According to DFT-LDA, VTaMoMn in #131 has a density of electronic states g(E) within roughly 0.2 eV on either side of the Fermi level of 0.666 states/eV per atom. At the MS-PBEl level, Ta2WMo5 in I4/mmm shows a density of electronic states g(E) within roughly 0.2 eV on either side of the Fermi level of 0.481 states/eV per atom. According to TM, Ba2RhAu in #160 has a density of electronic states g(E) within roughly 0.2 eV on either side of the Fermi level of 0.864 states/eV per atom. At the GGA-PBEsol level, TaMo3Rh2Co2 in #42 shows a density of electronic states g(E) within roughly 0.2 eV on either side of the Fermi level of 0.749 states/eV per atom. At the r²SCAN level, Sc2MnCuSi4 in #38 (+2.4% biaxial strain in (001), no Poisson relaxation) shows a density of electronic states g(E) within roughly 0.2 eV on either side of the Fermi level of 0.453 states/eV per atom, an E_strained − E_unstrained of 17.93 meV per atom and an average in-plane stress (σ_xx + σ_yy)/2 (tensile > 0) of 8.003 GPa. According to SOGGA, Cu4Zn5 in #139 (+2% biaxial strain in (001), no Poisson relaxation) has a density of electronic states g(E) within roughly 0.2 eV on either side of the Fermi level of 0.227 states/eV per atom. At the vdW-DF3-opt2 level, TaSn2S4Se2 in C2/m shows a density of electronic states g(E) within roughly 0.2 eV on either side of the Fermi level of 0.272 states/eV per atom. At the HSE level, CaAuAs in #189 (remark: doubtful) shows a density of electronic states g(E) within roughly 0.2 eV on either side of the Fermi level of 0.023 states/eV per atom. According to PBEsol+SOC, TiVS3Se in Pm has a density of electronic states g(E) within roughly 0.2 eV on either side of the Fermi level of 0.548 states/eV per atom, a largest single-site spin moment (m_max) of 0.870 μB and a maximum absolute site-resolved orbital moment m_orb of 0.016 μB. At the GGA-PBEsol level, BiTiF6 in #148 (uniaxial strain ∥ [0001]: +0.75%) shows a density of electronic states g(E) within roughly 0.2 eV on either side of the Fermi level of 0.848 states/eV per atom, a degree of spin polarisation around E_F of 99.99 %, a largest single-site spin moment (m_max) of 0.858 μB, an E_strained − E_unstrained of 0.242 meV per atom and an axial stress under uniaxial loading (tensile positive) of 0.149 GPa. At the rVV10 level, SnSi8C in #160 shows a density of electronic states g(E) within roughly 0.2 eV on either side of the Fermi level of 0.111 states/eV per atom. According to r²SCAN, tetragonal Mn3Ga (under 4 GPa) has a density of electronic states g(E) within roughly 0.2 eV on either side of the Fermi level of 0.490 states/eV per atom, a mean carrier speed at the Fermi energy of 2.803 10⁵ m/s, a degree of spin polarisation around E_F of -34.25 %, a largest single-site spin moment (m_max) of 3.069 μB and an enthalpy relative to the P63/mmc phase of 52.22 meV per atom. Experiment gives Mn3Ga (I4/mmm) at ambient pressure an ordered moment of 2 μB (powder, for Mn, neutron diffraction). At the TPSS level, CN in #216 shows a density of electronic states g(E) within roughly 0.2 eV on either side of the Fermi level of 0.591 states/eV per atom and a mean carrier speed at the Fermi energy of 6.061 10⁵ m/s. According to PBEsol+SOC, Pt5NiAu4 in #123 has a density of electronic states g(E) within roughly 0.2 eV on either side of the Fermi level of 0.846 states/eV per atom, a largest single-site spin moment (m_max) of 0.683 μB and a maximum absolute site-resolved orbital moment m_orb of 0.052 μB. At the HSE level, Nb3Ru3Ga2 in #160 shows a density of electronic states g(E) within roughly 0.2 eV on either side of the Fermi level of 0.480 states/eV per atom. At the r²SCAN+SOC level, Ba2TiMoO6 in Fm-3m shows a density of electronic states g(E) within roughly 0.2 eV on either side of the Fermi level of 0.350 states/eV per atom. According to MGGAC, Hf3Cr5 in #65 (remark: doubtful) has a density of electronic states g(E) within roughly 0.2 eV on either side of the Fermi level of 0.574 states/eV per atom, a degree of spin polarisation around E_F of -75.56 % and a largest single-site spin moment (m_max) of 3.119 μB. At the WC level, Pd5Al in Cmmm (remark: doubtful: the average over energy may be far from the value at the Fermi level itself, and can even change the other way) shows a density of electronic states g(E) within roughly 0.2 eV on either side of the Fermi level of 0.894 states/eV per atom. At the OFR2 level, Ag3CuRu2 in #38 shows a density of electronic states g(E) within roughly 0.2 eV on either side of the Fermi level of 1.137 states/eV per atom, a degree of spin polarisation around E_F of -20.78 % and a largest single-site spin moment (m_max) of 0.361 μB. According to r²SCAN, Ba2RhPdSn4 in #38 (under 6 GPa) has a density of electronic states g(E) within roughly 0.2 eV on either side of the Fermi level of 0.407 states/eV per atom. At the GGA-PBEsol level, Nb6CoRh in #200 shows a density of electronic states g(E) within roughly 0.2 eV on either side of the Fermi level of 0.848 states/eV per atom. At the r²SCAN level, CsReCl6 in #166 (under 1 GPa) (remark: doubtful: the average over energy may be far from the value at the Fermi level itself, and can even change the other way) shows a density of electronic states g(E) within roughly 0.2 eV on either side of the Fermi level of 0.479 states/eV per atom. At the BLYP level, Ti2PtAl3 in #65 (+4.5% shear deformation between [100] and [010]) shows a density of electronic states g(E) within roughly 0.2 eV on either side of the Fermi level of 0.683 states/eV per atom. At the vdW-DF-cx level, HfNbS3Te in P3m1 (-1.5% uniaxial strain along [1-100]) shows a density of electronic states g(E) within roughly 0.2 eV on either side of the Fermi level of 0.562 states/eV per atom.